Computed values

With r2SCAN+rVV10, we obtain for SrCu2O2 [No. 141] a volume of 14.3 Å³ per atom.
With PBE0+SOC, we obtain for Cd3Zn2S4Se [No. 160] (-0.5% uniaxial strain along [11-20]) a volume of 23.7 Å³ per atom.
Calculations on 3R-molybdenum diselenide (+0.75% uniaxial strain along [11-20]) with r2SCAN+D3(BJ) yield a volume of 20.5 Å³ per atom.
Calculations on MgCd2HgSeTe3 [No. 8] with HSE06 yield a volume of 33.3 Å³ per atom.
Calculations on W3Mo3Al2 [No. 155] with LDA yield a volume of 14.8 Å³ per atom.
Calculations on RbCdIrBr6 [No. 149] with r²SCAN yield a volume of 34.9 Å³ per atom.
Calculations on Sr2Au4ZnAgAl4 [No. 12] with r2SCAN+D4 yield a volume of 20.7 Å³ per atom.
When SiS2 (I-42d) is measured, the volume is 21.34 Å³/atom (diffraction). Calculations on silicon disulfide [No. 72] with HSE06 yield a volume of 25.0 Å³ per atom.